DFT results

With DFT (PBE), we obtain for SnSi2CGe2 [Cm] (+1.2% biaxial strain in the (001) plane) a V/N of 19.6 Å³ per atom.
With LAK, we obtain for ordered Ta0.5Nb0.5P [No. 44] (remark: doubtful: it includes the strain energy of another functional's geometry) an E_f of -0.99 eV atom⁻¹.
With r2SCAN meta-GGA, we obtain for barium aluminum tantalate [No. 123] a V/N of 12.9 Å³ per atom.
Calculations on FeCo2Ni [P4/mmm] with EAM (force field) (remark: without LO-TO splitting) yield a highest-frequency Γ mode without LO–TO splitting of 310 cm-1.
With DFT-LDA, we obtain for BaPbSn2O6 [No. 123] a theoretical E_g (direct) of 1.277 eV.
Calculations on CoPt2Si6 [No. 164] with DFT (PBEsol) yield a theoretical density of 7.743 g/cc, an avg. NN distance r_NN of 2.362 Å, a lattice parameter along the a axis of 3.939 Å and a mean bond length between the Pt site and its 8 nearest neighbours of 2.477 Å.
Calculations on CuPt-ordered Ga0.5Al0.5As with DFT (PBEsol) yield a theoretical E_gap of 0.20 eV.
When KNbO3 (P4mm) is measured, the volume is 12.98 Å³/atom (diffraction). Calculations on rhombohedral potassium niobate with DFT (PBEsol) yield a V/N of 12.8 Å³ per atom.
With PET-OMat-S (machine-learned potential), we obtain for PbZrS3 [No. 62] an E_f of -1.16 eV atom⁻¹.
Calculations on BaSrRu2O6 [No. 44] (+2% biaxial strain in the (001) plane, other dimensions held) with WC yield a magnetic moment of 0.34 μB/atom.
When unstrained LiOH (P4/nmm) is measured, the volume is 9.08 Å³/atom (diffraction). Calculations on LiOH [P4/nmm] (-1.6% uniaxial strain along [110]) with PBEsol+D3(BJ)-ATM yield a V/N of 8.1 Å³ per atom.
Calculations on HfTiNb2N4 [No. 25] with PET-MAD-S 1.6 (machine-learned potential) yield an E_f of -1.65 eV atom⁻¹.
With r2SCAN meta-GGA, we obtain for SrCaO2 [R-3m] (+1.2% uniaxial strain along [0001]) a m_e* of 0.54 m₀.
Experiment gives MoTe2 (P63/mmc) a volume of 24.96 Å³/atom (diffraction). With optB88-vdW, we obtain for 3R-MoTe2 [R3m] a V/N of 27.2 Å³ per atom.
With DFT (PBEsol), we obtain for Li7VAs4 [No. 15] an E_f of -0.62 eV atom⁻¹.
Calculations on SnRuAs2 [No. 160] with MACE-MPA-0 (machine-learned potential) yield a V/N of 23.6 Å³ per atom.
With PBE+U, we obtain for Ni2PbSnO7 [No. 46] an E_f of -1.23 eV atom⁻¹.
In the lab, CdSe (P63mc) shows a C33 of 81.7 GPa, a C44 of 13.17 GPa (hexagonal, single crystal, constant electric field), a Poisson's ratio of 0.37, a longitudinal speed of sound of 3.68 km/s (polycrystal, 295 K, ultrasonic pulse-echo), a transverse speed of sound of 1.59 km/s and a Debye temperature of 181 K. With revPBE, we obtain for cadmoselite (cadmium selenide) an elastic stiffness coefficient c33 of 69.59 GPa, an elastic stiffness coefficient c44 of 12.90 GPa, a Poisson's ratio (Voigt–Reuss–Hill average) of 0.338, an isotropic aggregate V_P of 3.417 km s⁻¹, a polycrystalline transverse sound velocity of 1.690 km s⁻¹ and a θ_D from the mean sound velocity of 180.8 K.
With DFT (PBEsol), we obtain for Ba2ScRuO6 [No. 225] an E_f of -2.57 eV atom⁻¹.
Experimentally, Mg0.5Cd0.5Ag (Fm-3m) has a volume of 18.29 Å³/atom (diffraction). With PET-OMAD-S (machine-learned potential), we obtain for ordered Mg0.5Cd0.5Ag [No. 225] a V/N of 17.8 Å³ per atom.
With PET-OMat-S (machine-learned potential), we obtain for TaNb4CN4 [No. 38] (at 8 GPa) a V/N of 10.9 Å³ per atom.
With DFT-LDA, we obtain for a sheet of ordered FeSe0.5Te0.5 (remark: doubtful) a workfunction of 4.62 eV.
Calculations on InAl2P3 [No. 25] (+2% uniaxial strain along [010]) with r2SCAN meta-GGA yield a longest center-to-vertex distance in the P coordination polyhedron of 2.554 Å and an avg. transverse strain ε_T of -0.531 %.
With DFT (PBE), we obtain for HfZrO4 [Pmmn] (+0.8% uniaxial strain along [001]) a lattice parameter along the a axis of 3.602 Å, a cell parameter along the b axis of 3.603 Å, a c-axis lattice parameter of 10.59 Å, a theoretical density of 8.060 g/cc, an avg. NN distance r_NN of 2.068 Å and a shortest Zr nearest-neighbour distance of 2.073 Å.
Calculations on YGaAl2O6 [No. 155] (R32 order with 100% unlike pairs) with DFT (PBE) yield a lattice parameter along the a axis of 5.167 Å, a c-axis lattice parameter of 27.56 Å, a theoretical density of 4.826 g/cc and an avg. NN distance r_NN of 1.957 Å.
With DFT (PBE), we obtain for Ca6TiO8 [Fm-3m] a V/N of 14.2 Å³ per atom.
With DFT (PBE), we obtain for WTiO4 [Cmmm] (-2% biaxial strain in the (010) plane) a longest center-to-vertex distance in the W coordination polyhedron of 2.033 Å and a lattice strain Δd/d_0 of the (010) planes of 0.840 %.
Calculations on Na2Zn2O3 [No. 96] (+1% biaxial strain in the (100) plane) with r2SCAN meta-GGA yield a m_e* of 0.29 m₀.
With DFT (PBEsol), we obtain for Na2HfMoO6 [No. 146] (+0.5% uniaxial strain along [1-100]) a V/N of 11.9 Å³ per atom.
Calculations on V4CN3 [No. 156] (-2.25% uniaxial strain along [11-20]) with DFT-LDA yield an electronic density of states near the Fermi level (within about 0.2 eV) of 0.707 states/eV per atom.
Experimentally, unstrained Ti5Ge3 (P63/mcm) has a volume of 16.06 Å³/atom (diffraction). With PET-OMAD-S (machine-learned potential), we obtain for Ti5Ge3 [P63/mcm] (-2% uniaxial strain along [1-100]) a V/N of 15.5 Å³ per atom.
With r2SCAN meta-GGA, we obtain for Ca2ZrSnO6 [No. 123] a theoretical E_g (direct) of 3.885 eV.